DFT (r2SCAN) predicts that Sr3W5N12 in Ia-3d has an EFG Vzz (Sr) of -7.92 ×10²¹ V/m², a Sr quadrupolar asymmetry parameter ηQ of 0.03, an unsigned quadrupole coupling constant (QCC) of Sr of 58.4 MHz, a highest pure quadrupole resonance frequency of strontium of 9.73 MHz, an EFG Vzz (N) of -0.73 ×10²¹ V/m² and a N quadrupolar asymmetry parameter ηQ of 0.51.
r²SCAN+rVV10 predicts that LaFeB in P4/nmm has an EFG Vzz (B) of 0.15 ×10²¹ V/m², a B quadrupolar asymmetry parameter ηQ of 0.00, an unsigned quadrupole coupling constant (QCC) of B of 0.149 MHz and a highest pure quadrupole resonance frequency of boron of 0.075 MHz.
DFT (r2SCAN) gives EuFe2As2 in I4/mmm an EFG Vzz (As) of -1.77 ×10²¹ V/m², an As quadrupolar asymmetry parameter ηQ of 0.35, an unsigned quadrupole coupling constant (QCC) of As of 13.3 MHz and a highest pure quadrupole resonance frequency of arsenic of 6.78 MHz.
DFT (r2SCAN) predicts that Ca3CuGa3Ge2 in P-62m has an EFG Vzz (Ca) of -1.16 ×10²¹ V/m², a Ca quadrupolar asymmetry parameter ηQ of 0.90, an unsigned quadrupole coupling constant (QCC) of Ca of 1.15 MHz, a highest pure quadrupole resonance frequency of calcium of 0.225 MHz, an EFG Vzz (Cu) of 0.46 ×10²¹ V/m² and a Cu quadrupolar asymmetry parameter ηQ of 0.00.
r²SCAN+rVV10 predicts that thallous hydroxide in P21 has an EFG Vzz (H) of 4.43 ×10²¹ V/m², a H quadrupolar asymmetry parameter ηQ of 0.02, an unsigned quadrupole coupling constant (QCC) of H of 0.306 MHz and a highest pure quadrupole resonance frequency of hydrogen of 0.232 MHz.
DFT (r2SCAN) predicts that Pt2SbAs in P3m1 has an EFG Vzz (Sb) of 11.0 ×10²¹ V/m², a Sb quadrupolar asymmetry parameter ηQ of 0.00, an unsigned quadrupole coupling constant (QCC) of Sb of 144 MHz, a highest pure quadrupole resonance frequency of antimony of 43.3 MHz, an EFG Vzz (As) of 11.4 ×10²¹ V/m² and an As quadrupolar asymmetry parameter ηQ of 0.00.
DFT (r2SCAN) gives calcite calcium carbonate in R-3c an EFG Vzz (Ca) of -1.38 ×10²¹ V/m², a Ca quadrupolar asymmetry parameter ηQ of 0.00, an unsigned quadrupole coupling constant (QCC) of Ca of 1.36 MHz, a highest pure quadrupole resonance frequency of calcium of 0.291 MHz, an EFG Vzz (C) of 3.13 ×10²¹ V/m² and a C quadrupolar asymmetry parameter ηQ of 0.00. Measurements on CaCO3 (R-3c) find a quadrupole coupling of 1.39 MHz (for Ca, give or take 0.1, for ⁴³Ca, by nuclear magnetic resonance).
r²SCAN+rVV10 gives NaTlTiCl6 in P312 an EFG Vzz (Na) of 0.31 ×10²¹ V/m², a Na quadrupolar asymmetry parameter ηQ of 0.00, an unsigned quadrupole coupling constant (QCC) of Na of 0.785 MHz, a highest pure quadrupole resonance frequency of sodium of 0.393 MHz, an EFG Vzz (Tl) of -0.97 ×10²¹ V/m² and a Tl quadrupolar asymmetry parameter ηQ of 0.00.
DFT (r2SCAN) predicts that CuZn in Pnma has an EFG Vzz (Cu) of -0.93 ×10²¹ V/m², a Cu quadrupolar asymmetry parameter ηQ of 0.67, an unsigned quadrupole coupling constant (QCC) of Cu of 4.97 MHz, a highest pure quadrupole resonance frequency of copper of 2.66 MHz, an EFG Vzz (Zn) of 0.67 ×10²¹ V/m² and a Zn quadrupolar asymmetry parameter ηQ of 0.22.
r²SCAN+rVV10 predicts that SrSnSb in P4/nmm has an EFG Vzz (Sr) of 6.66 ×10²¹ V/m², a Sr quadrupolar asymmetry parameter ηQ of 0.00, an unsigned quadrupole coupling constant (QCC) of Sr of 49.1 MHz, a highest pure quadrupole resonance frequency of strontium of 8.18 MHz, an EFG Vzz (Sn) of -18.5 ×10²¹ V/m² and a Sn quadrupolar asymmetry parameter ηQ of 0.00.
DFT (r2SCAN) gives Y2Mg3Ag4 in P-3m1 an EFG Vzz (Y) of 1.11 ×10²¹ V/m² and an Y quadrupolar asymmetry parameter ηQ of 0.00.
DFT (r2SCAN) gives KLi2AsO4 in I-42m an EFG Vzz (K) of 0.37 ×10²¹ V/m², a K quadrupolar asymmetry parameter ηQ of 0.00, an unsigned quadrupole coupling constant (QCC) of K of 0.536 MHz, a highest pure quadrupole resonance frequency of potassium of 0.268 MHz, an EFG Vzz (Li) of 0.23 ×10²¹ V/m² and a Li quadrupolar asymmetry parameter ηQ of 0.00.
r²SCAN+U predicts that KTlNiF6 in P-31c has an EFG Vzz (Ni) of 0.21 ×10²¹ V/m², a Ni quadrupolar asymmetry parameter ηQ of 0.00, an unsigned quadrupole coupling constant (QCC) of Ni of 0.839 MHz, a highest pure quadrupole resonance frequency of nickel of 0.420 MHz, an EFG Vzz (F) of -8.07 ×10²¹ V/m² and a F quadrupolar asymmetry parameter ηQ of 0.99.
DFT (r2SCAN) predicts that Ba2Au6GaBi in C2/m has an EFG Vzz (Ba) of 2.28 ×10²¹ V/m², a Ba quadrupolar asymmetry parameter ηQ of 0.65, an unsigned quadrupole coupling constant (QCC) of Ba of 13.0 MHz, a highest pure quadrupole resonance frequency of barium of 6.94 MHz, an EFG Vzz (Ga) of 6.22 ×10²¹ V/m² and a Ga quadrupolar asymmetry parameter ηQ of 0.61.
DFT (r2SCAN) gives Ca2Ir5SnSi2 in P4/mbm an EFG Vzz (Ca) of -1.55 ×10²¹ V/m², a Ca quadrupolar asymmetry parameter ηQ of 0.03, an unsigned quadrupole coupling constant (QCC) of Ca of 1.53 MHz, a highest pure quadrupole resonance frequency of calcium of 0.327 MHz, an EFG Vzz (Sn) of 9.04 ×10²¹ V/m² and a Sn quadrupolar asymmetry parameter ηQ of 0.00.
DFT (r2SCAN) gives Mn2Ru in Fd-3m an EFG Vzz (Mn) of -0.90 ×10²¹ V/m², a Mn quadrupolar asymmetry parameter ηQ of 0.84, an unsigned quadrupole coupling constant (QCC) of Mn of 7.15 MHz, a highest pure quadrupole resonance frequency of manganese of 1.94 MHz, an EFG Vzz (Ru) of -1.45 ×10²¹ V/m² and a Ru quadrupolar asymmetry parameter ηQ of 0.48.